Calculated properties

Ga3 N5 Sr3 (C2/c, monoclinic); HSE06; calculated electronic band gap 2.5 eV
NdScO3 (Pnma); HSE06 (remark: 4f levels left out); calculated electronic band gap 6.2 eV; vs experimental value: NdScO3 (Pnma): band gap = 5.52 eV (film, ellipsometry)
L11 PdPt; r2SCAN; calculated electronic band gap 0.0 eV
B1 Cs1 Li2 S3 (Pnma, orthorhombic); HSE06; calculated electronic band gap 4.1 eV
Al1 Ca1 O4 Pr1 (I4mm, tetragonal); HSE06 (remark: 4f levels left out); calculated electronic band gap 4.5 eV
Ge1 Na1 O5 Sb1 (C2/c, monoclinic); HSE06; calculated electronic band gap 4.1 eV
δ-rubidium lead iodide; DD-r2SCANH with spin-orbit coupling; calculated electronic band gap 3.1 eV
Ag1 Gd2 O4 (Cmce, orthorhombic); HSE06; calculated electronic band gap 1.2 eV
MgHfN2 (I41/amd), start: r²SCAN; GW (G0W0 from r2SCAN); calculated electronic band gap 1.9 eV
K2 P3 (Fmmm, orthorhombic); HSE06; calculated electronic band gap 1.3 eV
Ba1 Be1 La2 O5 (P2_1/c, monoclinic); HSE06; calculated electronic band gap 5.4 eV
Al1 Li4 O6 Sb1 (C2, monoclinic); r2SCAN; calculated electronic band gap 4.9 eV